## Ba2TiSnO6 (space group No. 99)
PBE results
volume: 14.1 Å³/atom

## B1 barium monoselenide, (001) biaxial strain, ε = +0.8%
MACE-MPA-0 (machine-learned potential) results
volume: 37.5 Å³/atom
lab value: unstrained BaSe (Fm-3m): volume 35.94 Å³/atom (diffraction)

## M'-type gadolinium orthotantalate, (100) biaxial strain, ε = +3%
SevenNet-l3i5 (machine-learned potential) results
volume: 13.5 Å³/atom
lab value: unstrained GdTaO4 (P2/c): volume 12.61 Å³/atom (diffraction)

## HgMnSSe (space group No. 8), (001) biaxial strain, ε = +4.5%
PET-OMat-S (machine-learned potential) results
remark: doubtful
volume: 27.7 Å³/atom